Simulation summary

AgPd(IO3)3 in P-1 by GGA-PBE (remark: it relaxed far from the starting structure) -> length of lattice vector a 7.481 angstrom, lattice constant b 8.917 angstrom, length of lattice vector c 8.182 angstrom, unit-cell parameter α 65.93 deg, β 82.04 deg, lattice angle γ 88.85 deg
Rb4Ge(P2S6)2 in C2/c by HSEsol -> length of lattice vector a 12.358 angstrom, lattice constant b 8.127 angstrom, length of lattice vector c 23.597 angstrom, β 100.92 deg
SiS2-type BeCl2 by rev-vdW-DF2 -> length of lattice vector a 5.164 angstrom, lattice constant b 9.735 angstrom, length of lattice vector c 5.224 angstrom [measured: a = 5.285, b = 9.807, c = 5.227 Å (diffraction, on the paper's own axes)]
CrB in Cmcm by revTPSS -> length of lattice vector a 2.898 angstrom, lattice constant b 7.785 angstrom, length of lattice vector c 2.897 angstrom [measured: a = 2.967, b = 7.868, c = 2.931 Å (Guinier-Hägg X-ray diffraction, on the paper's own axes)]
AgGaTe2 in I-42d by optB88-vdW -> length of lattice vector a 6.402 angstrom, length of lattice vector c 12.272 angstrom [measured: a = 6.301, c = 11.96 Å (chalcopyrite, 298 K)]
β-LiAl by HSE -> length of lattice vector a 6.328 angstrom [measured: a = 6.38 Å (δ (B32))]
B20 FeSi by revTPSS -> length of lattice vector a 4.397 angstrom [measured: a = 4.489 Å (cubic)]
demicheleite-(I) (BiSI) by vdW-DF-cx -> length of lattice vector a 8.432 angstrom, lattice constant b 4.145 angstrom, length of lattice vector c 10.219 angstrom [measured: a = 8.516, b = 4.176, c = 10.264 Å (powder, 300 K, synchrotron XRD, on the paper's own axes)]
cadmium thiogallate (CdGa2S4) by optB86b-vdW -> length of lattice vector a 5.550 angstrom, length of lattice vector c 10.239 angstrom [measured: a = 5.577, c = 10.08 Å (defect chalcopyrite, 298 K)]
rock-salt BaSe in Fm-3m by r²SCAN-L -> length of lattice vector a 6.622 angstrom [measured: a = 6.61 Å (rock salt, X-ray diffraction)]
weissbergite (TlSbS2) by revPBE+D3 (remark: D3 may have made this false) -> length of lattice vector a 6.288 angstrom, lattice constant b 6.417 angstrom, length of lattice vector c 11.909 angstrom, unit-cell parameter α 102.20 deg, β 99.28 deg, lattice angle γ 103.53 deg [measured: a = 6.123, b = 6.293, c = 11.838 Å (on the paper's own axes)]
rutile SnO2 by r²SCAN0 -> length of lattice vector a 4.720 angstrom, length of lattice vector c 3.172 angstrom [measured: a = 4.738, c = 3.187 Å (tetragonal)]
rock-salt UN by PBE+D3 -> length of lattice vector a 4.829 angstrom [measured: a = 4.89 Å (rocksalt, 300 K)]
Bi12TiO20 in I23 by rVV10 -> length of lattice vector a 10.313 angstrom [measured: a = 10.176 Å (γ, bcc sillenite)]
η-carbide-type Ti4Ni2O by r²SCAN+rVV10 -> length of lattice vector a 11.246 angstrom [measured: a = 11.3 Å (E9_3)]
L21 Ni2HfGa by HSE -> length of lattice vector a 6.041 angstrom [measured: a = 6.045 Å (diffraction)]
D022 VPt3 in I4/mmm by r²SCANh -> length of lattice vector a 3.846 angstrom, length of lattice vector c 7.940 angstrom [measured: a = 3.839, c = 7.796 Å (diffraction)]
SrSn2Se4 in Fdd2 by revPBE+D3 (remark: it relaxed far from the starting structure) -> length of lattice vector a 20.706 angstrom, lattice constant b 20.808 angstrom, length of lattice vector c 14.800 angstrom [measured: a = 21.892, b = 21.893, c = 13.547 Å (293 K, diffraction, on the paper's own axes)]
CdI2-type CoBr2 by HSE06+D3 (remark: D3 may have made this false) -> length of lattice vector a 3.716 angstrom, length of lattice vector c 5.997 angstrom [measured: a = 3.7, c = 6.13 Å (CdI2 type (C6))]
mixed-valence perovskite CsAuI3 by HSEsol -> length of lattice vector a 8.212 angstrom, length of lattice vector c 12.066 angstrom [measured: a = 8.285, c = 12.085 Å (tetragonal distorted perovskite, single crystal, 298 K, single-crystal X-ray diffraction)]
CrOCl in Pmmn by SCAN -> length of lattice vector a 3.184 angstrom, lattice constant b 3.860 angstrom, length of lattice vector c 7.927 angstrom [measured: a = 3.179 Å (on the paper's own axes)]
ferroelectric NaNO2 by r²SCAN0 -> length of lattice vector a 3.477 angstrom, lattice constant b 5.346 angstrom, length of lattice vector c 5.492 angstrom [measured: a = 3.518, b = 5.382, c = 5.535 Å (120 K, on the paper's own axes)]
BiCdO2Cl in P21/m by HSEsol -> length of lattice vector a 6.053 angstrom, lattice constant b 4.110 angstrom, length of lattice vector c 7.522 angstrom, β 99.99 deg [measured: a = 7.588, b = 4.14, c = 6.059 Å (293 K, powder X-ray diffraction, on the paper's own axes)]
Pd2Al in Pnma by r²SCAN+D4 -> length of lattice vector a 5.399 angstrom, lattice constant b 4.066 angstrom, length of lattice vector c 7.765 angstrom